Co$_2$CuAu$_3$In$_6$ intermetallic [P2/m]
functional: SevenNet-0 (machine-learned potential)
bulk modulus K: 84 GPa

alpha-CsCl
functional: PBE+D3(BJ)
bulk modulus K: 17 GPa
experiment: bulk modulus = 18.2 GPa (295 K, average of room-temperature measurements in Landolt-Börnstein)

Al4P3As [R3m]
functional: PET-MAD-S 1.6 (machine-learned potential)
bulk modulus K: 77 GPa

Ga$_4$SbAs$_3$ [P$\bar{4}$3m]
functional: MACE-MPA-0 (machine-learned potential)
bulk modulus K: 54 GPa

CoNiCuPd intermetallic [Pmm2]
functional: EAM (force field)
bulk modulus K: 144 GPa

gallium aluminum phosphide (Ga$_4$AlP$_5$) [R3m]
functional: LDA
bulk modulus K: 90 GPa

magnesium cadmium zinc oxide (MgCdZn$_6$O$_8$) [Cm]
functional: SevenNet-l3i5 (machine-learned potential)
bulk modulus K: 121 GPa

barium calcium titanium oxide (Ba$_3$CaTi$_4$O$_{12}$) [Im$\bar{3}$m]
functional: rigid-ion Morse (force field)
bulk modulus K: 165 GPa

hafnium zirconium titanium nitride (HfZrTiN$_3$) [Imm2]
functional: PET-MAD-S 1.6 (machine-learned potential)
bulk modulus K: 224 GPa

InN [F-43m]
functional: PBEsol
bulk modulus K: 135 GPa
experiment: InN (wurtzite, P63mc): bulk modulus = 144 GPa (X-ray diffraction)

Ba2PtAuAs2 [P-6m2]
functional: PBE
bulk modulus K: 58 GPa

Sc4AlGaN6 [C2/m]
functional: PBEsol
bulk modulus K: 217 GPa

Rh6LuLaB4 [#191]
functional: PBE
bulk modulus K: 206 GPa

Cr$_6$Ti$_2$CN$_3$ [C2]
functional: MACE-MPA-0 (machine-learned potential)
bulk modulus K: 164 GPa

Al$_2$CS [R3m]
functional: PBE
bulk modulus K: 89 GPa

BaSr intermetallic [Pm$\bar{3}$m]
functional: r²SCAN
bulk modulus K: 9 GPa

SnGeSi$_2$O$_8$ [C2]
functional: SevenNet-0+D3(BJ) (machine-learned potential)
bulk modulus K: 16 GPa

Sr2PbMgNb2O9 [No. 164]
functional: PBE
bulk modulus K: 135 GPa

Ga$_2$CO [P3m1]
functional: PBE
bulk modulus K: 128 GPa

Hg$_4$TeS$_3$ [P$\bar{4}$3m]
functional: PBEsol
bulk modulus K: 54 GPa

PdAuSn$_8$ intermetallic [C222]
functional: SevenNet-0 (machine-learned potential)
bulk modulus K: 49 GPa

Sn3Si4Ge7 [R3m]
functional: GFN1-xTB (tight binding)
bulk modulus K: 67 GPa

Bi$_2$SbAs$_3$ [Cm]
functional: SevenNet-l3i5 (machine-learned potential)
bulk modulus K: 26 GPa

IrPd intermetallic [P4/mmm]
functional: PBE
bulk modulus K: 256 GPa